Compound; Space group; System; Theory; Remark; Result; lab value
spinel CdGa2O4; Fd-3m; at 4 GPa; WC; -; calculated direct gap Eg,dir 1.838 eV; CdGa2O4 (Fd-3m) at ambient pressure: band gap 3.5 eV (powder, diffuse reflectance)
tetragonal ZrTi₂Si₂; P4/mbm, no. 127; -; PET-OMat-S (machine-learned potential); -; mean atomic volume 16.4 Å3/atom; -
rhombohedral Nb₂PtAl₃; R3̄m, no. 166; -; MACE-MPA-0 (machine-learned potential); without LO-TO splitting; highest-frequency Γ mode without LO–TO splitting 375 1/cm; -
tetragonal Cu₉Cd₂Ge; P4/mmm, no. 123; -; WC; -; formation energy per atom 0.05 eV per atom; -
Zn2Ge2PAs3; P1; -1% uniaxial strain along [100]; PBEsol; -; "strain energy per atom 0.730 meV atom⁻¹; stress along the uniaxial loading direction (positive for tension) -1.021 GPa"; -
CuNCO; Pm; -; HSE06; -; calculated Eg 2.23 eV; -
Sn2SSe3; Pmn21; -; rev-vdW-DF2; doubtful; directionally averaged hole effective mass (harmonic mean) 1.023 m₀; -
orthorhombic MgCd₃Se₂Te₂; Cmm2, no. 35; -; LDA; -; electron effective mass m* 0.08 m₀; -
orthorhombic LuAlC; Cmcm, no. 63; -; r²SCAN; -; mean atomic volume 15.3 Å3/atom; -
monoclinic La₄Rh₂Cu₃Au; Cm, no. 8; (001) in-plane biaxial strain of +2%; PBEsol; -; mean atomic volume 22.1 Å3/atom; -
rutile-type WO₂; -; -; r2SCAN+D3(BJ); -; "calculated density 10.83 g/cc; mean distance to the closest neighbouring atom 1.967 Å; lattice parameter along the a axis 4.971 Å; c-axis length 2.679 Å; shortest interatomic distance involving W 1.967 Å"; WO2 (P21/c): density 10.8 g/cm³
monoclinic Sc₂AlNbO₇; C2/m, no. 12; ordering with C2/m symmetry, 100% of pairs unlike; SCAN; doubtful; directionally averaged hole effective mass (harmonic mean) 4.184 m₀; -
C7H7ClO4; P-1; at 0.5 GPa; r2SCAN+D3(BJ); -; "longest H bond length in the first coordination shell 1.082 Å; relative volume change -3.481 %"; -
orthorhombic Cu₂Te; Cmcm, no. 63; (010) in-plane biaxial strain of +1%; LDA; -; DOS near EF (about ±0.2 eV) 0.417 states/eV per atom; -
CaLa2RhO6; R-3; -2.25% biaxial strain in the (0001) plane; PBEsol; -; mean atomic volume 13.0 Å3/atom; -
tetragonal Sc₂GaAlN₄; I4̄, no. 82; -; r2SCAN-L; -; electron effective mass m* 1.83 m₀; -